First-principles data

K2TiCl2I4 [C2/m, No. 12] was studied in PBE0, where its calculated band gap equals 2.52 eV.
Mo2W5 [R-3m, No. 166] was studied in OFR2, where its calculated band gap equals 0.00 eV.
Within LDA, Zr3Pd2Zn [P4mm, No. 99] is found to have a calculated band gap of 0.00 eV.
ordered MgSe0.75Te0.25 [R3m, No. 160] was studied in HSE06, where its calculated band gap equals 2.43 eV.
Li4CuNBrCl [Imm2, No. 44] was studied in HSE06, where its calculated band gap equals 2.51 eV.
TaRh2Ni [P4/mmm, No. 123] was studied in HSE12s, where its calculated band gap equals 0.00 eV.
ZrNb2Si2 [P4/mbm, No. 127] was studied in r2SCAN+SOC, where its calculated band gap equals 0.00 eV.
Ca4Po3Te [Pm-3m, No. 221] (+3.6% biaxial (001) strain at constant perpendicular cell length) was studied in DD-r2SCANH, where its calculated band gap equals 2.79 eV.
ceria (CeO2) [Fm-3m, No. 225] (uniaxial ε_[110] = +2.4%, ε_⊥ = 0) was studied in HSE06, where its calculated band gap equals 3.37 eV. As measured, unstrained CeO2 (fluorite, Fm-3m) has a band gap of 3.23 eV (diffuse reflectance).
Within HSE06, Ni2PtAu9 [C2/m, No. 12] is found to have a calculated band gap of 0.00 eV.
Mg2CdHgSe4 [Pm, No. 6] (+1% equibiaxial strain in (100)) was studied in PBEsol, where its calculated band gap equals 0.85 eV.
Within GW (G0W0@r2SCAN), NaHS [P21/m, No. 11] is found to have a calculated band gap of 5.74 eV.
GaCl [C2/m, No. 12] (under +1.2% shear between [100] and [010]) was studied in HSE06+D3, where its calculated band gap equals 1.32 eV.
Within DD-r2SCANH, K3YNb2O8 [P-3m1, No. 164] is found to have a calculated band gap of 7.75 eV.
Within HISS, HfZrS2Se2 [C2/m] is found to have a calculated band gap of 1.50 eV.
Within r2SCAN+D3(BJ)-ATM, PdPtGe [P63mc, No. 186] is found to have a calculated band gap of 0.00 eV.